Computed values

According to SevenNet-0 (machine-learned potential), BiCd₂SbO₆ [R3̄] (remark: without LO-TO splitting) has a highest-frequency Γ mode without LO–TO splitting of 601 cm-1. At the r²SCAN+D3(BJ) level, SnHfSe₂Te₂ [P3̄m1] ([0001] axis strained uniaxially by -1.2%) (remark: without LO-TO splitting) shows a highest-frequency Γ mode without LO–TO splitting of 245 cm-1. According to PET-OMat-S (machine-learned potential), Ru₂BaC₂ [I4/mmm] (remark: without LO-TO splitting) has a highest-frequency Γ mode without LO–TO splitting of 512 cm-1. At the DFT (PBEsol) level, MgZnCdHgSe4 [I-4] (remark: without LO-TO splitting) shows a highest-frequency Γ mode without LO–TO splitting of 273 cm-1. At the MACE-MPA-0 (machine-learned potential) level, Ag₄SiGeO₆ [Cm] (remark: without LO-TO splitting) shows a highest-frequency Γ mode without LO–TO splitting of 892 cm-1. According to DFT (r2SCAN), Nb₃TiC₂P₂ [P3m1] (remark: without LO-TO splitting) has a highest-frequency Γ mode without LO–TO splitting of 611 cm-1. At the DFT (PBEsol) level, Li₃FrS₂ [P3̄m1] (remark: without LO-TO splitting) shows a highest-frequency Γ mode without LO–TO splitting of 661 cm-1. At the DFT (r2SCAN) level, MoHf₂SiC₄ [P3m1] (+2.25% [11̄00] uniaxial strain, lateral dimensions fixed) (remark: without LO-TO splitting) shows a highest-frequency Γ mode without LO–TO splitting of 762 cm-1. According to DFT (PBEsol), SnHfO₄ [Cmmm] (at a pressure of 3 GPa) (remark: without LO-TO splitting) has a highest-frequency Γ mode without LO–TO splitting of 779 cm-1. According to DFT (PBEsol), magnesium selenide (MgSe) [R3m] (remark: without LO-TO splitting) has a highest-frequency Γ mode without LO–TO splitting of 320 cm-1. According to SevenNet-0 (machine-learned potential), Ti₂YN₃ [I4/mmm] (at a pressure of 4.5 GPa) (remark: without LO-TO splitting) has a highest-frequency Γ mode without LO–TO splitting of 540 cm-1. Experiment gives unstrained InAs (zinc blende, F-43m) a highest zone-centre phonon of 217.3 cm⁻¹ (300 K, Raman). At the HISS level, rock salt indium monoarsenide [Fm3̄m] (+1% equibiaxial strain in (001)) (remark: without LO-TO splitting) shows a highest-frequency Γ mode without LO–TO splitting of 122 cm-1. At the DFT (r2SCAN) level, Li₂CsAsBr₆ [R3̄] (remark: without LO-TO splitting) shows a highest-frequency Γ mode without LO–TO splitting of 284 cm-1. According to PET-OMat-S (machine-learned potential), GaHg₃Ba₂ [Pmm2] (remark: doubtful: it relaxed to a cell whose proportions differ from the given one's by over 8%; without LO-TO splitting) has a highest-frequency Γ mode without LO–TO splitting of 130 cm-1. According to DFT (r2SCAN), ordered Mg₀.₂Zn₀.₈Te [I4̄m2] (remark: without LO-TO splitting) has a highest-frequency Γ mode without LO–TO splitting of 297 cm-1. According to DFT (r2SCAN), CdHg₃SeTe₃ [Pmm2] (same cell size and shape as Hg₃ZnSeTe₃) (remark: without LO-TO splitting) has a highest-frequency Γ mode without LO–TO splitting of 171 cm-1.